crystal	symmetry	system	theory	result	lab value
Ba$_2$In$_2$O$_5$ (barium indium oxide)	I$\bar{4}$2m, tetragonal	-	r2SCAN	length of lattice vector a 5.811 Å; unit-cell parameter c 9.267 Å; ρ 6.202 g/cm³; mean nearest-neighbour (NN) spacing 2.187 Å	-
ordered Ge$_{0.6}$Si$_{0.4}$	R$\bar{3}$m, rhombohedral	under biaxial strain of +4.5% in the (0001) plane	r2SCAN	length of lattice vector a 4.118 Å; unit-cell parameter c 47.56 Å; ρ 3.909 g/cm³; mean nearest-neighbour (NN) spacing 2.420 Å; smallest first-neighbour distance of germanium 2.404 Å; longest Ge–neighbour distance in the first coordination sphere 2.504 Å	-
Y2NBi	P4/nmm	+2% biaxial strain in the (110) plane	r2SCAN	length of lattice vector a 4.582 Å; unit-cell parameter c 9.244 Å; ρ 6.862 g/cm³; mean nearest-neighbour (NN) spacing 2.507 Å; smallest first-neighbour distance of bismuth 3.200 Å; longest Bi–neighbour distance in the first coordination sphere 3.950 Å	-
Al$_2$Tl$_2$SSe$_3$	P3m1, trigonal	under biaxial strain of -3% in the (0001) plane	r2SCAN	length of lattice vector a 3.612 Å; unit-cell parameter c 15.63 Å; ρ 6.877 g/cm³; mean nearest-neighbour (NN) spacing 2.688 Å; smallest first-neighbour distance of selenium 2.524 Å; longest Se–neighbour distance in the first coordination sphere 2.538 Å	-
TiTa$_2$Nb$_3$ intermetallic	P4/mmm, tetragonal	-3% uniaxial strain parallel to [110]	r2SCAN	length of lattice vector a 3.281 Å; unit-cell parameter c 9.915 Å; ρ 10.72 g/cm³; mean nearest-neighbour (NN) spacing 2.793 Å; smallest first-neighbour distance of niobium 2.783 Å; longest Nb–neighbour distance in the first coordination sphere 2.907 Å	-
SnCl$_2$ (tin chloride)	P2$_1$/m, monoclinic	-	r2SCAN	length of lattice vector a 5.735 Å; b-axis lattice constant 4.172 Å; unit-cell parameter c 8.240 Å; ρ 3.441 g/cm³; mean nearest-neighbour (NN) spacing 2.636 Å; average distance between Sn and its 7 nearest neighbours 3.018 Å	SnCl2 (orthorhombic, Pnma): density 3.95 g/cm³ (298 K)
rock-salt AlN	-	external pressure of 20 GPa	r2SCAN	length of lattice vector a 3.949 Å; ρ 4.420 g/cm³; mean nearest-neighbour (NN) spacing 1.975 Å; smallest first-neighbour distance of aluminum 1.975 Å; longest Al–neighbour distance in the first coordination sphere 1.975 Å; ΔV/V$_0$ -6.151 %	AlN (P63mc) at ambient pressure: density 3.25 g/cm³ (ceramic); AlN (rock-salt (B1), Fm-3m) at ambient pressure: a = 4.045 Å (X-ray powder diffraction)
MgZn	Cmmm	-	r2SCAN	length of lattice vector a 6.493 Å; b-axis lattice constant 7.032 Å; unit-cell parameter c 3.051 Å; ρ 4.276 g/cm³; mean nearest-neighbour (NN) spacing 2.746 Å	-
Co$_4$Ga$_3$Ge (cobalt gallium germanide)	P4/mmm, tetragonal	+0.5% uniaxial strain parallel to [110]	r2SCAN	length of lattice vector a 2.865 Å; unit-cell parameter c 11.43 Å; ρ 9.155 g/cm³; mean nearest-neighbour (NN) spacing 2.456 Å; smallest first-neighbour distance of gallium 2.460 Å; longest Ga–neighbour distance in the first coordination sphere 2.530 Å	-
YTaGe (yttrium tantalum germanide)	P4/nmm, tetragonal	-	PBEsol	length of lattice vector a 3.992 Å; unit-cell parameter c 7.721 Å; ρ 9.244 g/cm³; mean nearest-neighbour (NN) spacing 2.819 Å	-
ScInN2	R3m	+1.5% uniaxial strain along [0001]	r2SCAN	length of lattice vector a 3.493 Å; unit-cell parameter c 17.24 Å; ρ 5.135 g/cm³; mean nearest-neighbour (NN) spacing 2.126 Å; smallest first-neighbour distance of scandium 2.107 Å; longest Sc–neighbour distance in the first coordination sphere 2.120 Å	-
Cs2KRbSe2	P-4m2	-	HSE06	length of lattice vector a 5.803 Å; unit-cell parameter c 8.205 Å; ρ 3.295 g/cm³; mean nearest-neighbour (NN) spacing 3.547 Å; average distance between Se and its 8 nearest neighbours 3.554 Å	-
InB$_3$N$_4$	P$\bar{4}$3m, cubic	under biaxial strain of -1% in the (111) plane	r2SCAN	length of lattice vector a 3.996 Å; ρ 5.292 g/cm³; mean nearest-neighbour (NN) spacing 1.693 Å; smallest first-neighbour distance of indium 1.962 Å; longest In–neighbour distance in the first coordination sphere 1.964 Å; strain perpendicular to the (111) plane 0.807 %	-
In6NP4As	P3m1	at 2 GPa	r2SCAN	length of lattice vector a 4.060 Å; unit-cell parameter c 19.99 Å; ρ 5.248 g/cm³; mean nearest-neighbour (NN) spacing 2.448 Å; smallest first-neighbour distance of indium 2.163 Å; longest In–neighbour distance in the first coordination sphere 2.614 Å	-
AlB$_5$N$_6$	P3m1, trigonal	under biaxial strain of +0.75% in the (0001) plane	r2SCAN	length of lattice vector a 2.665 Å; unit-cell parameter c 13.13 Å; ρ 3.396 g/cm³; mean nearest-neighbour (NN) spacing 1.576 Å; smallest first-neighbour distance of nitrogen 1.529 Å; longest N–neighbour distance in the first coordination sphere 1.629 Å	-
KCuH$_2$ (potassium copper hydride)	C2/m, monoclinic	+3% uniaxial strain parallel to [001]	PBEsol	length of lattice vector a 11.10 Å; b-axis lattice constant 4.615 Å; unit-cell parameter c 5.775 Å; ρ 2.744 g/cm³; mean nearest-neighbour (NN) spacing 2.001 Å; smallest first-neighbour distance of hydrogen 1.697 Å	-
BeSe (beryllium selenide)	P$\bar{3}$m1, trigonal	-	r2SCAN+D3(BJ)	length of lattice vector a 3.638 Å; unit-cell parameter c 6.375 Å; ρ 3.999 g/cm³; mean nearest-neighbour (NN) spacing 2.221 Å	BeSe (sphalerite, F-43m): density 4.315 g/cm³
AgAlO$_2$ (silver aluminum oxide)	P6$_3$/mmc, hexagonal	-	HSE06	length of lattice vector a 2.889 Å; unit-cell parameter c 12.22 Å; ρ 6.276 g/cm³; mean nearest-neighbour (NN) spacing 1.966 Å	a = 2.896, c = 12.219 Å (structure determination)
Sr$_2$CuZn intermetallic	R3m, rhombohedral	-	r2SCAN	length of lattice vector a 4.355 Å; unit-cell parameter c 23.97 Å; ρ 3.849 g/cm³; mean nearest-neighbour (NN) spacing 2.887 Å; smallest first-neighbour distance of zinc 2.514 Å; longest Zn–neighbour distance in the first coordination sphere 2.514 Å	-
calcite LuBO3	R-3c	-	r2SCAN	length of lattice vector a 4.928 Å; unit-cell parameter c 16.17 Å; ρ 6.847 g/cm³; mean nearest-neighbour (NN) spacing 1.552 Å; average distance between Lu and its 6 nearest neighbours 2.239 Å	a = 4.91, c = 16.21 Å (calcite, 298 K); LuBO3 (phase not stated): density 6.9 g/cm³
Co2PtGa3	P4/mmm	-	r2SCAN	length of lattice vector a 2.773 Å; unit-cell parameter c 9.836 Å; ρ 11.46 g/cm³; mean nearest-neighbour (NN) spacing 2.518 Å; average distance between Pt and its 14 nearest neighbours 2.838 Å	-
Ag$_2$GaAlO$_4$ (silver gallium aluminum oxide)	P$\bar{3}$m1, trigonal	-	r2SCAN	length of lattice vector a 2.935 Å; unit-cell parameter c 12.35 Å; ρ 6.787 g/cm³; mean nearest-neighbour (NN) spacing 1.995 Å	-
Cu$_2$InAlS$_4$ (copper indium aluminum sulfide)	I$\bar{4}$2m, tetragonal	-3% uniaxial strain parallel to [001]	HSE06	length of lattice vector a 5.485 Å; unit-cell parameter c 10.54 Å; ρ 4.159 g/cm³; mean nearest-neighbour (NN) spacing 2.306 Å; smallest first-neighbour distance of sulfur 2.265 Å; longest S–neighbour distance in the first coordination sphere 2.479 Å	-
ScAlN2	I41/amd	-1.5% biaxial strain in the (110) plane	HSE06	length of lattice vector a 4.348 Å; unit-cell parameter c 8.224 Å; ρ 4.271 g/cm³; mean nearest-neighbour (NN) spacing 2.004 Å; smallest first-neighbour distance of scandium 2.160 Å; longest Sc–neighbour distance in the first coordination sphere 2.176 Å	-
Ge$_3$S$_5$Se	Cm, monoclinic	-	r2SCAN+rVV10	length of lattice vector a 13.33 Å; b-axis lattice constant 3.446 Å; unit-cell parameter c 8.425 Å; ρ 4.136 g/cm³; mean nearest-neighbour (NN) spacing 2.413 Å; conventional unit-cell parameter β 108.5 degrees	-
LaRhH$_6$ (lanthanum rhodium hydride)	R$\bar{3}$m, rhombohedral	-	PBEsol	length of lattice vector a 4.609 Å; unit-cell parameter c 11.51 Å; ρ 5.833 g/cm³; mean nearest-neighbour (NN) spacing 1.758 Å	-
CaPbF$_6$ (calcium lead fluoride)	Fm$\bar{3}$m, cubic	external pressure of 8 GPa	r2SCAN	length of lattice vector a 8.323 Å; ρ 4.162 g/cm³; mean nearest-neighbour (NN) spacing 2.039 Å; smallest first-neighbour distance of fluorine 2.025 Å; longest F–neighbour distance in the first coordination sphere 2.137 Å; ΔV/V$_0$ -10.04 %	CaPbF6 (Fm-3m) at ambient pressure: a = 8.476 Å (diffraction)
LaBiO$_4$ (lanthanum bismuth oxide)	C2/c, monoclinic	-	r2SCAN	length of lattice vector a 7.430 Å; b-axis lattice constant 11.57 Å; unit-cell parameter c 5.333 Å; ρ 7.670 g/cm³; mean nearest-neighbour (NN) spacing 2.121 Å; conventional unit-cell parameter β 128.9 degrees	-
Mg2HfO4	Fd-3m	at 4 GPa	r2SCAN	length of lattice vector a 8.515 Å; ρ 6.263 g/cm³; mean nearest-neighbour (NN) spacing 1.983 Å; smallest first-neighbour distance of oxygen 1.948 Å; longest O–neighbour distance in the first coordination sphere 2.070 Å; ΔV/V$_0$ -2.322 %	-
CsAlH$_2$ (cesium aluminum hydride)	Cmcm, orthorhombic	-	HSE06	length of lattice vector a 6.072 Å; b-axis lattice constant 13.03 Å; unit-cell parameter c 4.852 Å; ρ 2.800 g/cm³; mean nearest-neighbour (NN) spacing 2.009 Å	-
Cs$_5$F$_4$Cl	C2/m, monoclinic	-	HSE06	length of lattice vector a 14.60 Å; b-axis lattice constant 4.390 Å; unit-cell parameter c 11.05 Å; ρ 4.158 g/cm³; mean nearest-neighbour (NN) spacing 3.027 Å; conventional unit-cell parameter β 118.9 degrees	-
ordered Mg$_{0.2}$Zn$_{0.8}$Se	I$\bar{4}$, tetragonal	-	r2SCAN	length of lattice vector a 9.045 Å; unit-cell parameter c 5.726 Å; ρ 4.826 g/cm³; mean nearest-neighbour (NN) spacing 2.466 Å	-